TTCP (Ca4O(PO4)2): theory against experiment

Density
- calculated, r²SCAN: 3.09 g/cm³
- lab: 3.05 g/cm³ (monoclinic)
- lab: 3.06 g/cm³ (monoclinic)
- lab: 3.1 g/cm³ (ceramic, described as dense)
- lab: 3.051 g/cm³ (monoclinic (hilgenstockite), 298 K, calculated from unit cell, X-ray density)

Volume
- calculated, r²SCAN: 13.14 Å³/atom
- lab: 13.29 Å³/atom (diffraction)

Formation energy
- calculated, r²SCAN: -3.149 eV/atom
- lab: -4760 kJ/mol, or -3.29 eV/atom (formation enthalpy)